Calculated properties

(11$\bar{2}$0) ordered Al$_{0.5}$Ga$_{0.5}$P surface in No. 156, film 5.8 angstroms in thickness
functional: LDA
electron affinity χ: 4.78 eV

AlSb in F-43m, (110) surface, 10.9 Å film
functional: r²SCAN
ionisation energy: 5.08 eV
measured: ionisation energy 5.22 eV ((110) face)

indium antimonide (InSb) in No. 156
functional: PBE
unit cell dimension a: 4.681 Å
c: 7.700 Å

Al2PSb in R3m, (11-20) surface, 4.1 Å film
functional: r²SCAN
electron affinity χ: 3.61 eV